NdLiGeO4 (Pbcn) | HSE06 (remark: 4f levels left out) | theoretical VBM–CBM gap: 6.10 eV
Ge4TeS3 (2 1 0) (Pmn2_1) | band alignment in G0W0 (on r2SCAN's bands) | G0W0 ionization potential: 5.28 eV | G0W0 electron affinity of the most stable surface: 4.28 eV
Dy3Se4 (I-43d) | r2SCAN+rVV10 | heat of formation: -2.10 eV/atom
Hf2ReB2 (P4/mbm), (211) surface | r2SCAN | E_vac − EF: 4.06 eV
MoY2Te3O12 (Pnma) | HSE06+D3 | volume: 13.6 Å3/atom; vs experiment: volume 13.95 Å³/atom (298 K, diffraction)
Pb3Zr5 (P6_3/mcm) | r2SCAN | theoretical VBM–CBM gap: 0.00 eV; vs experiment: band gap 0 eV (D8_8, a metal, no gap)
TaGe (Pnma) | r2SCAN | heat of formation: -0.07 eV/atom
alpha-Al2BaGe2 | r2SCAN | mean E_vac for a set of vacancies: 1.82 eV
TaPd23Sr8O32 (Imm2) | r2SCAN | volume: 12.6 Å3/atom
Cu4Dy4K2Se9 (C2/m) | HSE06 (remark: 4f levels left out) | theoretical minimum direct band gap: 1.78 eV | theoretical band-gap energy (incl. SOC): 1.50 eV
Ta6Zr6F (Fd-3m), treated as non-magnetic | r2SCAN | ρ: 10.77 g/cm3 | cohesion energy: 6.70 eV/atom | electronic density of states at the Fermi level N(EF): 1.02 per eV per atom
Mg15MoSi16O48 (Cm) | r2SCAN | ρ: 4.23 g/cm3 | energy above the convex hull of competing phases: 290 meV atom⁻¹ | cohesion energy: 5.77 eV/atom
SrPt2As2 (P21/c), (010) surface | r2SCAN | E_vac − EF: 3.95 eV
SbSe2 (0001) (R-3m) | r2SCAN+D4 | E_vac − EF: 5.40 eV
V8N (P4_2/mnm) | r2SCAN+rVV10 | K0: 219 GPa
CuAu-ordered GaInP2, vanadium-on-indium substitution | r2SCAN, against HSE06's band edges | position of the defect's donor level below E_CBM: 1.60 eV | acceptor ionization energy: 1.56 eV | depth of the deepest CTL from the closest band edge: 0.19 eV